Calculated properties

Q: What does HSE06, as a correction to r2SCAN+rVV10 give for the (110) K2CsSb surface (Fm-3m, no. 225)?
A: The ionization energy (HSE06) is 3.10 eV and the E_vac − EC (HSE06) is 1.07 eV.
In experiments on K2CsSb (Fm-3m), the ionisation energy is 1.93 eV (film, photoemission spectral response). In experiments on K2CsSb (cubic, Fm-3m), the electron affinity is 1.1 eV (p-type).

Task: estimate the HSE06, as a correction to r2SCAN+rVV10 result for the (001) CuLi2Cs3SeS2 surface (Pmma, no. 51).
Answer: ionization energy (HSE06) 2.99 eV and depth of the HSE06 conduction band edge below the vacuum level at the most stable surface 0.09 eV

Task: estimate the HSE06, as a correction to r2SCAN+U+rVV10 result for the (0001) ReNiSbO7 surface (P-3, no. 147).
Answer: ionization energy (HSE06) 9.98 eV and depth of the HSE06 conduction band edge below the vacuum level at the most stable surface 5.51 eV

Q: What does HSE06, as a correction to r2SCAN+rVV10 give for the (021) V2Ni2O7 surface (C2/m, no. 12) (remark: about 0.8 eV less on a face of like energy)?
A: The ionization energy (HSE06) is 8.66 eV and the depth of the HSE06 conduction band edge below the vacuum level at the most stable surface is 5.47 eV.

Q: What does HSE06, with the vacuum from r2SCAN+rVV10 give for the (0001) HgSb2O6 surface (P-31m, no. 162)?
A: The ionization energy (HSE06) is 8.19 eV and the depth of the HSE06 conduction band edge below the vacuum level at the most stable surface is 6.02 eV.

Q: What does HSE06, with the vacuum from r2SCAN+rVV10 give for the (0001) Sn3GaI5Cl4 surface (P-3, no. 147)?
A: The ionization energy (HSE06) is 7.76 eV and the depth of the HSE06 conduction band edge below the vacuum level at the most stable surface is 5.08 eV.

Task: estimate the HSE06, as a correction to r2SCAN+rVV10 result for the (011) IrSc3O7 surface (C2221, no. 20) (remark: the crystal distorts in a learned potential).
Answer: ionization energy (HSE06) 6.63 eV and depth of the HSE06 conduction band edge below the vacuum level at the most stable surface 5.03 eV

Q: What does HSE06, as a correction to r2SCAN+rVV10 give for the (0001) surface of Cd2Ni(BF4)2F6 (P-3)?
A: The ionization energy (HSE06) is 12.86 eV and the depth of the HSE06 conduction band edge below the vacuum level at the most stable surface is 8.74 eV.

Q: What does HSE06, as a correction to r2SCAN+rVV10 give for the (001) surface of CsMgSiTe3 (Pbcn) (remark: edges about 2.3 eV deeper on a face of like energy)?
A: The ionization energy (HSE06) is 3.57 eV and the depth of the HSE06 conduction band edge below the vacuum level at the most stable surface is 0.85 eV.

Task: estimate the HSE06, as a correction to r2SCAN+rVV10 result for the (101) CuKRbP surface (Pnma, no. 62).
Answer: ionization energy (HSE06) 1.81 eV and depth of the HSE06 conduction band edge below the vacuum level at the most stable surface 0.07 eV

Task: estimate the HSE06, as a correction to r2SCAN result for the (10-10) Ga3CdAs3Te surface (P63mc, no. 186) (against: TiO2).
Answer: ionization energy (HSE06) 5.15 eV and E_vac − EC (HSE06) 4.17 eV

Task: estimate the HSE06, with the vacuum from r2SCAN+rVV10 result for the (01-12) alpha-GaAsO4 surface.
Answer: ionization energy (HSE06) 10.00 eV and depth of the HSE06 conduction band edge below the vacuum level at the most stable surface 4.57 eV

Q: What does HSE06, as a correction to r2SCAN+rVV10 give for the (100) BiSb3O20As4 surface (P1, no. 1)?
A: The ionization energy (HSE06) is 9.46 eV.

Q: What does HSE06, as a correction to r2SCAN+rVV10 give for the (0001) Bi2MnTeO14Se2 surface (P-31c, no. 163)?
A: The ionization energy (HSE06) is 10.18 eV and the depth of the HSE06 conduction band edge below the vacuum level at the most stable surface is 7.23 eV.

Q: What does HSE06, as a correction to r2SCAN+rVV10 give for the (100) Cr2Ge3O12 surface (C2/c, no. 15)?
A: The ionization energy (HSE06) is 8.90 eV and the E_vac − EC (HSE06) is 6.48 eV.

Task: estimate the HSE06, as a correction to r2SCAN+rVV10 result for the (110) Zn2SiO4 surface (I-42d, no. 122) (remark: about 1.3 eV less on a face of like energy).
Answer: ionization energy (HSE06) 9.04 eV and E_vac − EC (HSE06) 4.26 eV

Task: estimate the HSE06, as a correction to r2SCAN+rVV10 result for the (2-1-16) surface of PbF3 (R-3).
Answer: ionization energy (HSE06) 8.78 eV and depth of the HSE06 conduction band edge below the vacuum level at the most stable surface 4.91 eV

Q: What does HSE06, as a correction to r2SCAN+rVV10 give for the (010) PaRbBr6 surface (R-3m, no. 166)?
A: The ionization energy (HSE06) is 7.61 eV and the E_vac − EC (HSE06) is 4.46 eV.

Q: What does HSE06, as a correction to r2SCAN+rVV10 give for the (001) CaRbAs surface (P4/nmm, no. 129)?
A: The ionization energy (HSE06) is 2.73 eV and the depth of the HSE06 conduction band edge below the vacuum level at the most stable surface is 0.40 eV.

Q: What does HSE06, as a correction to r2SCAN+rVV10 give for the (110) GaSO4F surface (C2/c, no. 15) (remark: about 1.2 eV less on a face of like energy)?
A: The ionization energy (HSE06) is 11.32 eV and the depth of the HSE06 conduction band edge below the vacuum level at the most stable surface is 4.66 eV.

Task: estimate the HSE06, as a correction to r2SCAN+rVV10 result for the (10-12) surface of HgAs2O6 (P-31m).
Answer: ionization energy (HSE06) 8.47 eV

Task: estimate the HSE06, as a correction to r2SCAN+U+rVV10 result for the (110) surface of TiWSiO4(PO4)2 (P-1) (remark: a learned potential puts a cut that couldn't be used 0.15 J/m² lower).
Answer: ionization energy (HSE06) 10.02 eV and depth of the HSE06 conduction band edge below the vacuum level at the most stable surface 5.97 eV

Q: What does HSE06, as a correction to r2SCAN+rVV10 give for the (110) Al2CsSbTe2 surface (P-4m2, no. 115)?
A: The ionization energy (HSE06) is 4.95 eV and the E_vac − EC (HSE06) is 3.20 eV.

Task: estimate the HSE06, as a correction to r2SCAN+rVV10 result for the (001) surface of NiHfF7 (P21).
Answer: ionization energy (HSE06) 12.04 eV and depth of the HSE06 conduction band edge below the vacuum level at the most stable surface 8.93 eV